DFT results

DFT (LDA) gives the (11-20) surface of SbAs [R3m] (6.1 Å film) a calculated Eg (direct) of 0.895 eV.

DFT-PBE gives a tin dopant on a thallium site in Li₅TlIn [R3m] (1/4 substitution) an energy of substitution of -0.64 eV.

DFT-PBE predicts that B₃N₂P [Imm2] (remark: doubtful: it includes the strain energy of another functional's geometry) has a ΔEf of -0.50 eV per atom.

DFT-PBEsol predicts that HfZr₂Ti₃N₆ [P1] has a density of states N(E) averaged over approximately EF ± 0.4 eV of 0.388 states/eV per atom.

DFT (r2SCAN) predicts that a cadmium dopant on a gallium site (next to 1 Ga and 3 Te) in a sheet of ordered GaTe₀.₅Se₀.₅ (with 12.5% cadmium) has a distance between the outermost atomic planes of 5.174 angstrom, an average distance from the dopant site to its 4 nearest neighbors of 2.743 angstrom and a ΔA_atom/A_atom of -2.277 %.

DFT-PBEsol predicts that YIn₂Cu₃O₆ [C2/m] has a mean atomic volume of 14.1 Å³ per atom.

PBE+D3(BJ) gives a nanosheet of TaWTe₄ [Cm] (1 monolayer) a density of states N(E) averaged over approximately EF ± 0.2 eV of 0.650 states/eV per atom.

DFT (LDA) predicts that the (001) surface of rock-salt KCl [Fm-3m] (6.2 Å film) has a valence band maximum below the vacuum level of 6.43 eV. When KCl (Fm-3m) is measured, the ionisation energy is 8.6 eV (slow-electron absorption).

DFT-PBE predicts that β-Mn₂V₂O₇ [C2/m] has a maximum atom-resolved spin moment of 4.234 μB. Experiment gives Mn2V2O7 (alpha, triclinic, P-1) an ordered moment of 5.19 μB (single crystal, for Mn, 4 K, single-crystal neutron diffraction refinement).

DFT-PBEsol predicts that the (100) BaPtSi₃ surface [I4mm] (4.4 Å thick layer) has a mean nearest-neighbour (NN) spacing of 2.599 angstrom, a film thickness t from the outermost nuclear positions of 3.047 angstrom and a shortest interatomic distance of 2.392 angstrom.

DFT (r2SCAN) predicts that a nanosheet of NbS₂I₂ has a calculated largest energy gap near the Fermi level of 1.748 eV and a calculated gap between the highest occupied and lowest unoccupied levels of 1.748 eV.

optB88-vdW gives a (0001) thin film of Al₂O₃ (thickness ≈ 9 Å) a conduction band minimum below the vacuum level of 1.93 eV.

DFT (r2SCAN) predicts that ordered Sc₀.₆Ga₀.₄N [I4/mmm] has a mean atomic volume of 10.7 Å³ per atom.

DFT-PBE predicts that the (010) CuAl₃ surface [R3̄m] (5.6 Å thick layer) has a workfunction of 4.17 eV.

rVV10 predicts that a carbon dopant on a nitrogen site (site 1 of 2) in BN [P6̄m2] (1/24 substitution) has a calculated largest energy gap near the Fermi level of 3.005 eV and a calculated gap between the highest occupied and lowest unoccupied levels of 0.498 eV. In the lab, undoped BN (P-6m2) shows an optical gap of 6.04 eV (deep-UV cryogenic micro-photoluminescence of the exciton).

PBEsol+D3(BJ) predicts that neutral antisite germanium on the silicon sublattice (next to 1 Ge and 3 Si) in ordered Sn₀.₃Ge₀.₄Si₀.₃ [Cm] (30 atoms per supercell) has a calculated gap between the highest occupied and lowest unoccupied levels of 0.000 eV.

DFT (r2SCAN) gives a neutral N interstitial in anatase IrO2 [I41/amd] (30-atom cell, O-rich) (remark: doubtful) a formation enthalpy of 2.10 eV.

DFT (r2SCAN) gives the (112̄0) InAlO₃ surface [R3m] (11.4 Å thick layer) a conduction band minimum below the vacuum level of 4.45 eV.

PET-MAD-S 1.6 (machine-learned potential) gives the (010) In₄O₃Te₃ surface [Cm] (6.3 Å thick layer) a surface energy σ of 0.49 J m-2.

PW91 gives a (100) thin film of TiSi (thickness ≈ 7 Å) a density of states N(E) averaged over approximately EF ± 0.2 eV of 0.719 states/eV per atom.

PBE0@PBE gives Mg₂PBr [P6̄m2] a calculated E_gap of 2.29 eV.

r2SCANh predicts that a nitrogen dopant on a carbon site (site 3 of 5) in ordered Sn₀.₂Si₀.₈C [R3m] (with 6.67% nitrogen) (remark: doubtful) has a net μ_spin per cell of 0.112 μB and a maximum atom-resolved spin moment of 0.007 μB.

DFT (r2SCAN) gives the (10-10) surface of NiAs-type CrTe [P63/mmc] (7.0 Å film) a net magnetization of 2.00 μB/atom.

DFT (LDA) gives the (110) surface of L10 NiCu [P4/mmm] (7.0 Å film) (remark: doubtful) a density of states N(E) averaged over approximately EF ± 0.2 eV of 1.388 states/eV per atom.

PBE0@PBE predicts that the (010) Ga₂AlP₃ surface [Imm2] (11.7 Å thick layer) has a valence band maximum below the vacuum level of 6.30 eV.

MACE-MPA-0 (machine-learned potential) predicts that Mg₅ZnS₂Se₃Te [Pm] has a GH of 17.46 GPa, a VRH-averaged elastic modulus E of 46.67 GPa, a highest Γ-point phonon frequency of the simulation cell of 330.3 cm^-1, an energy relative to the composition-weighted average of Zn₆S₂Se₃Te and Mg₆S₂Se₃Te in their Pm forms of 15.21 meV per atom, a Hill-averaged Poisson ratio of 0.336 and a polycrystalline longitudinal elastic wave velocity vl of 4.685 km/s.

DFT (r2SCAN) predicts that NaCu₃TiSe₄ [P4̄3m] has a ΔEf of -0.80 eV per atom.

DFT-PBEsol predicts that a neutral nitrogen vacancy (site 1 of 6) in Ga₅AlN₆ [Cm] (36 atoms per supercell) (remark: doubtful: the moment doesn't fit the electron count, so bands are partly filled on this k-mesh) has a net μ_spin per cell of 0.554 μB and a maximum atom-resolved spin moment of 0.086 μB.

DFT-PBEsol gives the (010) Bi₂Sb₂Se₃Te₃ surface [C2/m] (6.3 Å thick layer) a valence band maximum below the vacuum level of 4.81 eV.

PBE+D3(BJ) gives a phosphorus dopant on a selenium site in TaSe₂ [P6₃/mmc] (1/16 substitution) a cell parameter a of 3.421 angstrom, a c of 12.60 angstrom, an average distance from the dopant site to its 3 nearest neighbors of 2.448 angstrom and a relative change in mean atomic volume of -0.805 %.

DFT-PBEsol predicts that the (112̄0) Ni₂AsBi surface [P6̄m2] (7.6 Å thick layer) has a calculated E_gap of 0.00 eV.

RPBE predicts that the (010) Hg₂ZnSTe₂ surface [Imm2] (8.8 Å thick layer) has a conduction band minimum below the vacuum level of 4.15 eV.